L12 AlZr3 by revPBE+D3 → formation energy -0.33 eV/atom
Fe2P (P-62m) by DFT (r2SCAN) → formation energy -0.30 eV/atom; vs experiment: formation enthalpy = -39 kcal/mol (298 K)
Co3Al2Si3O12 (Ia-3d) by DFT (LDA) → formation energy -2.41 eV/atom
potassium tetrasilicate (K2Si4O9) (P6_3/m, No. 176) by r2SCAN0 → formation energy -2.92 eV/atom; vs experiment: K2Si4O9 (phase not stated): formation enthalpy = -4315.8 kJ/mol (298 K)
monoclinic aluminium molybdate by DFT (LDA) → formation energy -2.55 eV/atom
Cu4O3 (I41/amd) by revPBE+D3 → formation energy -0.28 eV/atom
B20 manganese silicide by PBE+D3 → formation energy -0.59 eV/atom; vs experiment: formation enthalpy = -58.8 kJ/mol (298 K)
rocksalt cobaltous oxide by vdW-DF2 → formation energy -0.92 eV/atom; vs experiment: formation enthalpy = -237.9 kJ/mol
InTi2C MAX phase by revTPSS → formation energy -0.78 eV/atom
Cs2MgSn3Se8 (P212121) by BEEF-vdW → formation energy -0.79 eV/atom
dicalcium magnesium disilicate (Ca2MgSi2O7) (P-42_1m, No. 113) by DFT (r2SCAN) → formation energy -3.22 eV/atom; vs experiment: formation enthalpy = -926.2 kcal/mol (akermanite, 298 K)
sodium lutetium sulfide (NaLuS2) (R-3m, No. 166) by rVV10 → formation energy -1.91 eV/atom
caesium sodium bismuth chloride (Cs2NaBiCl6) (Fm-3m, No. 225) by SCAN → formation energy -1.85 eV/atom
phase II caesium nitrate by DFT (LDA) → formation energy -1.36 eV/atom; vs experiment: formation enthalpy = -494.2 kJ/mol (II, 298 K)
ZrSeS (P3m1) by B3LYP (remark: it relaxed far from the starting structure) → formation energy -1.71 eV/atom
lawsonite (CaAl2Si2O7(OH)2·H2O) (Cmcm, No. 63) by vdW-DF-cx → formation energy -2.45 eV/atom; vs experiment: formation enthalpy = -4858.5 kJ/mol for CaAl2Si2O8(H2O)2 (lawsonite)
B2 caesium iodide by DFT (LDA) → formation energy -1.59 eV/atom; vs experiment: formation enthalpy = -337 kJ/mol (298 K)
aluminate sodalite WAl6Ca4O16 (I-43m, No. 217) by revPBE → formation energy -2.81 eV/atom
montebrasite (LiAlPO5H) by PBE+D3 → formation energy -2.40 eV/atom
Au2Lu (I4/mmm, No. 139) by PET-OMat (a learned potential that was trained on PBE), at its own relaxed structure and not DFT's → formation energy -0.91 eV/atom
rhombohedral perovskite cesium tribromogermanate by DFT-PBE → formation energy -1.14 eV/atom
C15 Ru2La by PET-OMATPES (a learned potential that was trained on r2SCAN), at its own relaxed structure and not DFT's → formation energy -0.14 eV/atom
barium zinc oxysulfide (BaZnOS) (Cmcm, No. 63) by PBE0 → formation energy -1.95 eV/atom
dodecacalcium hepta-aluminate (Ca12Al14O33) (I-4, No. 82) by PBE+D3 → formation energy -3.07 eV/atom; vs experiment: Ca12Al14O33 (I-43d): formation enthalpy = -19430 kJ/mol (298 K)